Computed values

[PBEsol] Cd2Hg2SeTe3 in P3m1: min. optical phonon freq. at Γ (imag. as negative) = 18.95 cm⁻¹
[LDA] Zr6FeIn2 in P-62m: DOS within ~0.2 eV of EF = 1.240 states/eV per atom
[HISS] Cd3Hg3Se2S4 in No. 8: cell volume per atom = 26.3 A^3/atom
[LDA] BN in No. 216: cell volume per atom = 5.7 A^3/atom; vs measured: volume 5.91 Å³/atom (diffraction)